PET-OMat-S (machine-learned potential) gives Cu2PbSeTe2 (Cmc2_1) an arithmetic mean of the Voigt and Reuss shear moduli of 9.03 GPa, an E_Hill of 25.33 GPa, a Poisson's ratio from the Hill-averaged bulk and shear moduli of 0.403, a longitudinal acoustic velocity (polycrystalline average) of 2.942 km s⁻¹, a polycrystalline transverse sound velocity of 1.184 km s⁻¹ and a Debye temperature from elastic constants of 130.3 K. DFT-HSE06 gives Ti4BO (P2/m) an electronic DOS in a window of about ±0.2 eV centered on the Fermi energy of 0.502 states/eV per atom, an arithmetic mean of the Voigt and Reuss shear moduli of 69.45 GPa, an E_Hill of 181.8 GPa, a Poisson's ratio from the Hill-averaged bulk and shear moduli of 0.309, a longitudinal acoustic velocity (polycrystalline average) of 7.319 km s⁻¹ and a polycrystalline transverse sound velocity of 3.850 km s⁻¹. DFT-PBEsol gives Sn2PbSi (P3m1) a K0 of 44 GPa. vdW-DF predicts that AuBiF4 (I4_1/amd) (remark: without LO-TO splitting) has a highest optical phonon frequency at Γ of 380 cm^-1. Experimentally, HgTe (zinc blende, F-43m) has a highest zone-centre phonon of 116 cm⁻¹ (film, 1.5 K, resonant Raman scattering). DFT-PBEsol predicts that zinc blende HgTe (remark: without LO-TO splitting) has a highest optical phonon frequency at Γ of 111 cm^-1. r2SCAN+SOC gives Y2IrSi (Amm2) (uniaxially strained by +1% along [001]) a calculated E_gap of 0.00 eV. AM05 predicts that RbNaCdSnCl6 (R3) has a calculated E_gap of 2.36 eV. DFT-r2SCAN gives Ca2Mg2Se3S (Amm2) a cell volume per atom of 24.8 Å³ per atom. DFT-r2SCAN predicts that MgScIrRh (F-43m) has a ρ(300 K) of 3.8 micro-ohm cm. r2SCAN+SOC predicts that HfNbTi2N2 (Pm) (keeping the HfZrTi2N2 lattice) has an electronic DOS in a window of about ±0.2 eV centered on the Fermi energy of 0.458 states/eV per atom. PBEsol+SOC predicts that YZn2 (Imma) has an electronic DOS in a window of about ±0.4 eV centered on the Fermi energy of 0.688 states/eV per atom. In the lab, unstrained Mg2SiO4 (forsterite, Pnma) shows a band gap of 8.8 eV. DFT (LDA) gives Mg2SiO4 (Fd-3m) (-3.6% biaxial strain in the (001) plane) a calculated lowest direct bandgap of 5.401 eV.